AlGdO<sub>3</sub> perovskite | BLYP | bulk modulus K 174 GPa; vs lab value: bulk modulus = 191 GPa (orthorhombic perovskite, single crystal, single-crystal XRD)
green phase BaSm<sub>2</sub>CuO<sub>5</sub> | r2SCAN+U (remark: 4f moments left out) | μ<sub>spin</sub>(Cu) 0.65 μB
rock-salt CaO (Fm-3m), on the r2SCAN structure | hybrid DFT (HSE06) (remark: on the structure from r²SCAN, of the electrons alone, at long wavelengths) | refractive index (RI) 1.83 | Δn 0.000; vs lab value: refractive index = 1.838 (lime, at 589 nm)
rock salt KBr, r2SCAN+rVV10 optimized structure | DD-r2SCANH with spin-orbit coupling | computed direct band gap 7.53 eV; vs lab value: band gap = 7.4 eV
Pb<sub>5</sub>S<sub>2</sub>I<sub>6</sub> (C2/m) | DFT (r2SCAN) | length of lattice vector a 14.747 Å | cell parameter along the b axis 4.491 Å | c-axis length 14.882 Å | crystallographic angle β 98.49 °; vs lab value: a = 14.338, b = 4.437, c = 14.552 Å (single crystal, single-crystal X-ray diffraction, on the paper's own axes)
orthorhombic WTe<sub>2</sub> | r2SCAN-L (remark: without LO-TO splitting) | maximum zone-center phonon frequency (no LO-TO splitting) 234 cm-1
chalcopyrite FeAgSe<sub>2</sub> | vdW-DF3-opt2 | μ<sub>spin</sub>(Fe) 2.99 μB
Zr5Ge3 (P63/mcm) | r2SCAN+D4 | formation energy -0.88 eV/atom
cubic perovskite MnTlCl<sub>3</sub> (Pm-3m) | hybrid DFT (HSE06) | volume per atom 25.8 A^3/atom
Pb3Bi(PO4)3 (Cc) | SCAN | formation energy -2.04 eV/atom
Bi<sub>3</sub>O<sub>4</sub>Cl (C2/c) | hybrid DFT (HSE06) | formation energy -1.19 eV/atom
AuCl<sub>3</sub> (P2<sub>1</sub>/c) | hybrid DFT (HSE06) | volume per atom 33.7 A^3/atom; vs lab value: volume = 26.81 Å³/atom (diffraction)